Simulation summary

Compound, Space group, System, Theory, Remark, V/N [Å³/atom], lab value
Pb4SSe2Te, P4/mmm, (001)-plane biaxial strain: -1%, AM05, -, 28.9, -
NaClF2, P63/mmc, -, GGA-PBEsol, -, 17.0, -
Fr2MoCuI6, Fm-3m, pressure: 0.5 GPa, PBE0, not the ground state, 37.9, -
IrGe2, P6/mmm, -, MS-PBEl, -, 15.8, -
YBiO2I2, P4mm, -, HSE06+D3(BJ), -, 22.8, -
MoPdNi4, F-43m, -, HSE12, -, 11.6, -
LiLaTe2, R-3m, -, r²SCAN, -, 32.1, -
niobium diarsenide (NbAs2), C2/m, (100)-plane biaxial strain: -3%, N12, -, 16.4, "unstrained NbAs2 (C2/m): volume = 18.01 Å³/atom (295 K, diffraction)"